Mn2ZnS3 [C2/m], C2/m order / HSE03 (remark: not the ground state) / highest spin moment of any atom 4.486 Bohr magnetons
Th5Bi3 [P63/mcm] / DFT-PBEsol / electronic density of states near the Fermi level (within about 0.4 eV) 1.216 states/eV per atom
Hf3SnO8 [Pmm2], +2% uniaxial strain along [100] / DFT-PBE / lattice parameter a 3.643 Å / cell length b 7.141 Å / cell length c 5.308 Å / density ρ 9.406 g/cm^3 / mean nearest-neighbour distance 2.049 Å / shortest bond length from Hf to its first coordination sphere 2.033 Å
NbMoSe2Te2 [P-6m2] / r2SCAN+rVV10 / electronic density of states near the Fermi level (within about 0.2 eV) 0.576 states/eV per atom
Hf2PtS2Se4 [P3m1] / DFT (LDA) (remark: doubtful: the gap is so narrow that the bands may be inverted) / reciprocal of the direction-averaged inverse hole effective mass 0.257 mₑ
NiMoP2 [P63/mmc], -1.2% uniaxial strain along [0001] / DFT-PBEsol / V/N 13.1 Å³/atom
LiLaTi2O6 [P4/mmm] / MACE-MPA-0 (machine-learned potential) / Hill-averaged shear modulus GH 87.01 GPa / polycrystalline Young's modulus (Hill) 226.5 GPa / elastic stiffness coefficient c11 331.5 GPa / elastic stiffness coefficient c12 101.3 GPa / elastic stiffness coefficient c13 133.2 GPa / elastic stiffness coefficient c33 314.6 GPa
MgFe2O4 [Fd-3m] / PBE+U / V/N 11.1 Å³/atom; vs lab value: volume 10.43 Å³/atom (diffraction)
YSc2InN4 [R3m] / PW91 / conduction-band effective mass 0.42 mₑ
Pb5Si3 [P3m1], at 2 GPa / DFT-PBE / electronic density of states near the Fermi level (within about 0.2 eV) 0.462 states/eV per atom
MgZnO2 [P3m1] / PBE+D3(BJ) / calculated electronic band gap 1.79 eV; vs lab value: MgZnO2 (alloy, P63mc): band gap 4.5 eV (film)
Rb2Gd2Ti3O10 [I4/mmm] / PBE+U / formation energy -3.33 eV atom⁻¹
Si4CGe3 [Amm2], +1.5% uniaxial strain along [100] / DFT-PBEsol / lattice parameter a 3.766 Å / cell length b 7.466 Å / cell length c 10.46 Å / density ρ 3.867 g/cm^3 / mean nearest-neighbour distance 2.167 Å / shortest bond length from Ge to its first coordination sphere 2.305 Å
α-Si3N4, +1.2% uniaxial strain along [0001] / GFN1-xTB (tight binding) / conduction-band effective mass 0.94 mₑ; vs lab value: Si3N4 (amorphous): electron mass 0.5 m_e (film, approximate value)
TaO2, atomically thin sheet / PBE+U / electronic density of states near the Fermi level (within about 0.2 eV) 0.915 states/eV per atom
WMoSe4 [P-6m2] / DFT (LDA) / calculated electronic band gap 0.73 eV; vs lab value: Mo0.5W0.5Se2 (monolayer, P63/mmc): optical gap 1.57 eV (monolayer, 300 K, photoluminescence)
YNbO4 [P4/nbm] / DFT-PBE (remark: doubtful: it includes the strain energy of another functional's geometry) / ΔE relative to P-4m2 -233.2 meV/atom
TaNb2N3 [P-62m] / DFT-PBEsol / V/N 10.6 Å³/atom
Mn2Ni2Ta2O9 [P-3c1] / PBE+U / calculated band gap on the k-point mesh, which may exceed the true gap (0 if below 0.1 eV) 2.79 eV
La2Zr2O7 [Fd-3m], +1.5% uniaxial strain along [001] / DFT-PBE / conduction-band effective mass 1.01 mₑ
ZrVC2 [R-3m] / PET-OMAD-S (machine-learned potential) / V/N 10.6 Å³/atom
Al4PAs3 [Pmm2] / DFT-PBE / formation energy -0.52 eV atom⁻¹
tetragonal SrRuO3 [I4/mcm], -2.4% biaxial strain in the (100) plane / DFT-PBEsol / calculated electronic band gap 0.00 eV; vs lab value: unstrained SrRuO3 (Pnma): band gap 0 eV (a metal, no gap)
PtAs2 [P-3m1] / DFT (LDA) (remark: doubtful: it includes the strain energy of another functional's geometry) / formation energy -0.17 eV atom⁻¹; vs lab value: PtAs2 (Pa-3): formation enthalpy -175.7 kJ/mol (powder, 298 K, torsion effusion decomposition pressures)
Sn4S3Se2Te3 [Pm], -1.2% uniaxial strain along [010] / PBE+D3(BJ) / lattice parameter a 6.681 Å / cell length b 3.814 Å / cell length c 12.45 Å / density ρ 5.818 g/cm^3 / mean nearest-neighbour distance 2.733 Å / shortest bond length from Te to its first coordination sphere 2.900 Å
Li2VNbO6 [R-3] / DFT-PBE / V/N 10.1 Å³/atom
TaSe2, atomically thin sheet, on the lattice of TaS2 / DFT-PBE (remark: without LO-TO splitting) / top zone-centre optical mode 273 cm⁻¹
wurtzite ZnS [P63mc], -1% biaxial strain in the (0001) plane / DFT-PBE / static dielectric constant κ 9.0; vs lab value: unstrained ZnS (phase not stated): static permittivity 8.6 (at 94 GHz)
MgZnP2C2 [Pmm2] / DFT-PBEsol / V/N 16.4 Å³/atom
WSe3 [P-421m] / DFT-PBE (remark: doubtful: it includes the strain energy of another functional's geometry) / formation energy 0.21 eV atom⁻¹
CuAu-I ordered InGaAs2 [P-4m2] / DFT-PBEsol (remark: doubtful: the run may have ended in a false, metastable or unconverged electronic or spin state) / Hill-averaged shear modulus GH 30.14 GPa / polycrystalline Young's modulus (Hill) 77.70 GPa / elastic stiffness coefficient c11 102.2 GPa / elastic stiffness coefficient c12 33.98 GPa / Poisson's ratio (Hill) 0.289 / empirical Vickers hardness estimate 4.551 GPa
Ti2WMoSi4 [Pm], +3% biaxial strain in the (001) plane / PET-MAD-S 1.6 (machine-learned potential) (remark: doubtful: it relaxed to a cell whose proportions differ from the given one's by over 8%) / V/N 14.7 Å³/atom